[SevenNet-0 (machine-learned potential)] orthorhombic Nb-Ir-Co compound NbIr2Co [Ama2, #40]: Voigt–Reuss–Hill shear modulus = 52.98 GPa, Young's modulus E in the Hill approximation = 149.1 GPa, VRH Poisson's ratio = 0.407, longitudinal sound velocity vl (polycrystalline) = 4.671 km/s, transverse wave speed cT in a polycrystalline solid = 1.847 km/s, Debye temperature ΘD from the average sound velocity = 256.5 K
[r2SCAN] rhombohedral magnesium iridium zinc oxide (MgIrZn2O6) [R3, #146]: density of states within about 0.2 eV of the Fermi energy = 0.629 states/eV per atom
[PET-OMat-S (machine-learned potential)] orthorhombic nickel telluride (NiTe5) [Cmmm, #65]: volume per atom = 31.3 Å³/atom
[rigid-ion Morse (force field)] CaGeO3 wollastonite [P-1], +0.8% biaxial strain in the (001) plane: volume per atom = 14.6 Å³/atom [observed: unstrained CaGeO3 (P-1): volume = 14.31 Å³/atom (diffraction)]